Calculations on rock salt rubidium fluoride with DFT (LDA) yield a calculated band gap of 5.69 eV. In the lab, it shows a band gap of 10.3 eV.
With LAK, we obtain for Ba₂IrPtSe₆ (Fm3̄m) (at 6 gigapascals) a calculated band gap of 0.00 eV.
With hybrid DFT (HSE06), we obtain for PbHfSiO₅ (C2/c) a calculated band gap of 4.66 eV.
Calculations on Cs2PtBi2 (Cmcm) with WC yield a calculated band gap of 0.42 eV.
Calculations on C₂₄H₁₂Cl₄N₄O₂S₈ (P1̄) (at 2 gigapascals) with HSE06+D3(BJ) yield a calculated band gap of 0.00 eV.
Calculations on AlPO4 (P6422) (-2% biaxial strain in the (0001) plane) with HSE06@PBE yield a calculated band gap of 7.48 eV. As measured, unstrained AlPO4 (phase not stated) has an optical gap of 8.1 eV.
With HSE06+D3, we obtain for C₁₂H₁₂N₂Te₂ (P1̄) a calculated band gap of 2.26 eV.
Calculations on NaAg₃VTe₄ (P4̄3m) with PBEsol+SOC yield a calculated band gap of 0.00 eV.